- Al4SiC4 (P6_3mc), +2.25% strain applied along the [11-20] axis: HSE06 hybrid DFT calculated minimum direct band gap 2.660 eV; vs lab value: unstrained Al4SiC4 (hexagonal wurtzite-type Al4SiC4, P63mc): smallest direct gap 3.2 eV (phase modulated spectroscopic ellipsometry)
- Mg2CdHgS3Se (Pm): MACE-MPA-0 (machine-learned potential) Hill shear modulus 15.22 GPa, E_VRH 41.35 GPa, νH 0.359, polycrystalline longitudinal elastic wave velocity vl 4.003 km/s, vt (polycrystal) 1.879 km/s, Debye temperature (elastic) 213.0 K
- YAlB (Cmcm): OFR2 volume 17.4 Å³/atom
- Ca4As2ClI (R-3m): HSE06 hybrid DFT (remark: without LO-TO splitting) ω_max(Γ) 238 cm-1
- AgAlSe2 (P42/m): B3PW91 calculated bandgap 3.77 eV; vs lab value: AgAlSe2 (I-42d): band gap 2.55 eV
- Hf2MoAu (P4/mmm): PET-OMat-S (machine-learned potential) lowest zone-centre optic mode frequency (negative when imaginary) 78.46 cm-1
- BSi2As (I-42d), +1% biaxial strain in the (100) plane: SOGGA (remark: without LO-TO splitting) ω_max(Γ) 742 cm-1
- Mg2SnGeAsP3 (P1): DFT (PBEsol) polycrystalline longitudinal elastic wave velocity vl 5.242 km/s, vt (polycrystal) 2.749 km/s, Debye temperature (elastic) 317.4 K
- Ti2TaC3 (Immm): DFT (PBEsol) mean density of states in a window of roughly ±0.2 eV centred on EF 0.271 states/eV per atom, free-carrier plasma energy averaged over all directions 5.574 eV, orientationally averaged ρλ figure of merit 10.65 10⁻¹⁶ Ω m²
- Ruddlesden-Popper strontium orthotitanate, +1.5% [100]/[001] shear strain: r2SCAN meta-GGA average nearest-neighbor distance 2.109 Å, distance from titanium to the closest atom in its first coordination shell 1.944 Å, maximum distance from Ti to its first-shell neighbors 1.987 Å
- thallium indium disulfide (TlInS2) (R3m): TPSSh calculated minimum direct band gap 1.876 eV; vs lab value: TlInS2 (layered, C2/c): smallest direct gap 2.58 eV (10 K, absorption and reflection spectroscopy)
- Ta3NbCr2 (P4/mmm), using the Ta3NbMo2 cell parameters: HSE06 hybrid DFT calculated bandgap 0.00 eV
- V3In (Pm-3n): DFT (PBEsol) magnetic moment per atom 0.08 μB/atom
- SrLaPd2P2 (P-3m1): SCAN mean density of states in a window of roughly ±0.2 eV centred on EF 0.225 states/eV per atom
- CsZnBiF6 (P312): r2SCAN+SOC effective mass of electrons 1.84 m₀
- CaZnGe2 (R-3m): AM05 volume 20.7 Å³/atom